Calculated properties

PET-MAD-S 1.6 (machine-learned potential) gives Ta2CuAl (space group Pmmm, #47) a volume of 15.5 Å³ per atom. r2SCAN gives NiMo2 (space group P-3m1, #164) a calculated band gap of 0.00 eV. PET-OMAD-S (machine-learned potential) predicts that InGa2N2Sb (space group P3m1, #156) has a volume of 16.8 Å³ per atom. Experimentally, Ca2CuO3 (Immm) has a volume of 12.56 Å³/atom (diffraction). MACE-MPA-0 (machine-learned potential) gives Ca2CuO3 (space group Immm, #71) a volume of 12.9 Å³ per atom. PBEsol gives stannite Cu2MnSnSe4 a magnetic moment of 0.60 μB per atom. PBE predicts that IrCo2Ni (space group P3m1, #156) (under uniaxial strain of +1% in the [1-100] direction) has a volume of 12.2 Å³ per atom. PBE gives Heusler ScCu2In (space group Fm-3m, #225) a formation energy of -0.32 eV per atom. LAK predicts that ordered Mg0.5Zn0.5Ag3 (space group P4/mmm, #123) (remark: doubtful: it includes the strain energy of another functional's geometry) has a formation energy of 0.04 eV per atom.